DFT results

Task: estimate the MACE-MPA-0 (machine-learned potential) result for In₂GaYN₄ (indium gallium yttrium nitride) (Pm).
Answer: Hill-averaged shear modulus G_H 37.33 GPa, VRH Young's modulus 100.3 GPa, polycrystalline Poisson's ratio ν (Hill average) 0.344, polycrystalline P-wave velocity 5.132 km/s, transverse elastic wave velocity in the polycrystal 2.503 km/s and Θ_D (elastic) 335.9 K

Task: estimate the revPBE result for ordered Sc₀.₅Ga₀.₅N (R3̄m).
Answer: V/N 11 Å³/atom

Q: What does DFT-PBE give for Au₂NaClBr₂ (P3m1) (at 2 GPa)?
A: The lowest Γ-point phonon frequency excluding acoustic modes (imaginary reported as negative) is -77.74 1/cm.

Q: What does Stillinger-Weber (force field) give for an isolated sheet of MoS₂ (molybdenum sulfide) (+1% uniaxial strain along the shortest lattice vector)?
A: The strain energy is 0.846 meV atom⁻¹ and the uniaxial stress as force per unit width (positive for tension) is 0.960 N/m.

Task: estimate the DFT-PBE result for NiCoAl intermetallic (F4̄3m).
Answer: mass per unit volume 5.808 g/cm^3, average nearest-neighbor distance 2.377 Å, unit cell dimension a 5.489 Å and ⟨d⟩ from the Co site to its 8 NNs 2.377 Å

Task: estimate the GW (G0W0 from PBE) result for diamond (C) (+1% (001) biaxial strain).
Answer: theoretical E_gap 5.2 eV
When unstrained C (diamond, Fd-3m) is measured, the band gap is 5.47 eV.

Q: What does revPBE+D3(BJ) give for zincblende HgSe?
A: The B_0 is 49 GPa.
As measured, it has a bulk modulus of 51.6 GPa (zinc blende, high-pressure elastic constant measurement).

Q: What does PET-OMat-S+D3(BJ) (machine-learned potential) give for ZrPCl (P3m1) (-1.6% (0001) biaxial strain)?
A: The V/N is 22 Å³/atom.

Q: What does CHGNet 0.3.0 (machine-learned potential) give for FeTe (iron telluride) (Fm3̄m) (remark: not the ground state)?
A: The V/N is 19 Å³/atom.
When FeTe (P63/mmc) is measured, the volume is 17.67 Å³/atom (diffraction).

Q: What does DFT-r2SCAN give for ordered Ge₀.₉Si₀.₁ (I4̄m2)?
A: The average electron effective mass is 0.13 m₀.

Q: What does revTPSS give for TiB (titanium boride) (Pnma) (sheared by +2.25% between the [001] and [010] axes)?
A: The electronic DOS in a window of about ±0.2 eV centered on the Fermi energy is 0.480 states/eV per atom.

Task: estimate the DFT-r2SCAN result for Ca2ScFe3O8 (P4/mmm).
Answer: theoretical E_g sampled on the k-grid (possibly larger than the full-zone gap, set to 0 when less than 0.1 eV) 1.10 eV

Task: estimate the DFT-PBEsol result for face-centered cubic Ru.
Answer: B_0 343 GPa
Measurements on Ru (hcp, P63/mmc) find a bulk modulus of 320.8 GPa.

Task: estimate the DFT-r2SCAN result for TiTaSi₄ (titanium tantalum silicide) (F222) (+2% (010) biaxial strain).
Answer: theoretical E_gap 0.0 eV

Q: What does DFT-PBEsol give for Pb₆O (lead oxide) (P3̄1c) (-3% (0001) biaxial strain)?
A: The out-of-plane strain ε_⊥ for the (0001) orientation is 4.184 %.

Q: What does DFT-PBE give for cubic perovskite LaFeO₃ (at 5 GPa) (remark: doubtful: the k-mesh, or the interpolation on it, may be too coarse)?
A: The unit cell dimension a is 3.836 Å, the mass per unit volume is 7.143 g/cm^3, the average nearest-neighbor distance is 2.077 Å, the shortest O nearest-neighbour distance is 1.918 Å, the maximum first-shell bond length around oxygen is 1.918 Å and the relative volume variation is -3.398 %.
In the lab, LaFeO3 (orthorhombic perovskite, Pbnm, Pnma) at ambient pressure shows a density of 6.705 g/cm³ (powder, XRD Rietveld refinement).